DFT results

formula; symmetry; case; method; remark; result; expt.
Cu3PS4; Pmn21; -; DFT (PBEsol); -; net magnetization 0.00 Bohr magnetons per atom; -
CuHgInTe3 (13-3) surface; Cc, No. 9; -; r²SCAN+rVV10; -; specific surface energy 0.41 J m⁻²; -
CdMg5S6; C2/m, No. 12; -; DFT (r2SCAN); -; ΔH_f -1.51 eV per atom; -
CoCuSc2Sn2 (102) surface; Pmc21, No. 26; no spin; DFT (PBEsol); -; specific surface energy 1.37 J m⁻²; -
MgZnTi2O6; R3; -; hybrid DFT (HSE06); with a line 92% as strong at 434 cm⁻¹; position of the strongest IR peak (HSE06) 531 cm⁻¹; -
TaGe2; P6222; (0001) surface; DFT (PBEsol); -; workfunction 4.43 eV; -
Ag5Sc; C2/m, No. 12; -; DFT (r2SCAN); -; ΔH_f -0.10 eV per atom; -
Ag3Cd; I4/mmm, No. 139; -; phonons alone in r²SCAN, at 300 K; -; electronic mean free path ℓ at T = 300 K calculated with r²SCAN 30.2 nm; -
CsPrCdTe3; Cmcm; -; hybrid DFT (HSE06); -; ΔH_f -1.31 eV per atom; -
HfIn2S3; P21/m, No. 11; -; HSE06, with r²SCAN's spin-orbit correction; -; computed energy gap of the photodiode's absorbing layer 0.40 eV; -
CaO3Ru; Pnma, No. 62; -; DFT (r2SCAN); -; "photon-energy span of the optically clear window above the lowest-lying plasmon mode 0.54 eV; bandwidth of hyperbolic dispersion 0.00 eV; C* (CIE L*C*h) 11; CIELAB L* 55; CIE a* -4; CIE b* -10"; -
chalcopyrite ZnSiAs2; I-42d; -; DFT (r2SCAN); -; lattice contribution to the thermal conductivity at 300 K, maximized over direction (Boltzmann equation, r2SCAN functional) 22.65 W/m·K; -
S3TeZn4; Pmn21, No. 31; -; Boltzmann equation in r²SCAN+rVV10; -; "r2SCAN BTE coherent share of κ_lat at 300 K 0.89 %; ratio of maximum to minimum directional lattice thermal conductivity at 300 K from the Boltzmann transport equation with the r2SCAN functional 1.20; r2SCAN BTE phonon thermal conductivity κ_ph in the direction of poorest heat conduction at 300 K 14.62 W/m·K; mean ratio of phonon line width to phonon frequency at 300 K (DFT-BTE, r2SCAN) 1.55 %; average lattice thermal conductivity at 300 K from the Boltzmann transport equation with r2SCAN 16.20 W/m·K"; -
GaMgY; P-62m, No. 189; -; DFT (r2SCAN); -; volume per atom 22.5 Å³/atom; volume 22.47 Å³/atom (293 K, diffraction)
B6Cr2V3; Cmmm, No. 65; -; DFT (r2SCAN); -; "theoretical density 5.81 g cm⁻³; energy relative to the most stable decomposition products 12 meV/atom; cohesive energy 5.96 eV per atom; density of states at the Fermi level 0.50 per eV per atom"; -
GeLi4MnO6; C2, No. 5; temperature: 300; Boltzmann equation in the hybrid HSE06; without scattering by spins; "average lattice thermal conductivity at 300 K (HSE06) 6.55 W/m·K; κ_L along the lowest-κ direction at 300 K (HSE06, BTE) 4.77 W/m·K; ratio of largest to smallest principal lattice thermal conductivity at 300 K from the phonon Boltzmann equation at the HSE06 level 1.62"; -